Calculated properties

formula  space group  system  lab value  theory  remark  result
cubic NbC (niobium carbide)  F-43m  neutral H in an interstitial position (H_i), 32-atom cell, C-rich  -  DFT-PBE  -  energy of formation -0.04 eV
SnGe3  P3m1  -  -  DFT (r2SCAN)  -  length of lattice vector a 4.162 Å; unit-cell parameter c 6.881 Å
zircon-type VBiO4(110) surface  -  5.2 Å film  -  r²SCAN+rVV10  -  electron affinity χ 4.41 eV
tetragonal CoNiSi4 (cobalt nickel silicide)  P4/mmm  (101) surface plane, 9.2 Å film  -  DFT-PBE  -  average DOS within approximately ±0.2 eV of the Fermi level 0.219 states/eV per atom
rhombohedral Ba4ZrO6 (barium zirconium oxide)  R-3c  -  -  SevenNet-0 (machine-learned potential)  -  E_f -2.85 eV atom⁻¹
monoclinic NiCoGeSi  P21  -  -  SevenNet-l3i5 (machine-learned potential)  -  arithmetic mean of the Voigt and Reuss shear moduli 47.43 GPa; E_VRH 130.7 GPa
tetragonal GeO2(100) surface  -  6.7 Å film  -  RPBE  doubtful: it includes the strain energy of another functional's geometry  surface energy 0.52 J/m2
orthorhombic Mn-Co-Pd-Ni compound MnCoPdNi  Pmm2  -  -  DFT-PBEsol  -  V/N 12.2 A^3/atom
monoclinic Ti2SiGe(010) surface  C2/m  3.7 Å film  -  DFT-PBE  -  electron work function 3.82 eV
monoclinic CdPbTeSO6  Pm  -  -  DFT-PBEsol  -  V/N 15.0 A^3/atom
monoclinic Mg2ZnSi2 (magnesium zinc silicide)  P2/c  -  -  PET-OMAD-S (machine-learned potential)  -  V/N 18.5 A^3/atom
rhombohedral Bi2Te2S  R-3m  -  volume = 32.48 Å³/atom (diffraction)  PBE+D3(BJ)  -  V/N 30.5 A^3/atom